When Cs2KCoCl6 (Immm) is calculated with r2SCAN+U+rVV10, the magnetic moment is 0.00 μB per atom.
When barium manganate(V) (R-3m) is calculated with r2SCAN+U, the magnetic moment is 0.00 μB per atom.
We ran r²SCAN on CePd2As2 (I4/mmm) and found that its magnetic moment is 0.18 μB per atom. In experiments on it, the saturation moment per atom is 0.4 μB (tetragonal ThCr2Si2-type, single crystal, in a saturating field, 2 K, isothermal magnetisation).
We ran r2SCAN+U on Ba2MnNbO6 (I4/mmm) and found that its magnetic moment is 0.00 μB per atom.
When FeS6F2 (P-1) is calculated with r2SCAN+rVV10, the magnetic moment is 0.00 μB per atom.
We ran r2SCAN+rVV10 on Cs2CoSe2 (Ibam) and found that its magnetic moment is 0.00 μB per atom.
We ran r²SCAN on CuAl2Si2O7F2 (Pnma) and found that its magnetic moment is 0.00 μB per atom.
We ran r²SCAN on HgRhF6 (R-3) and found that its magnetic moment is 0.00 μB per atom.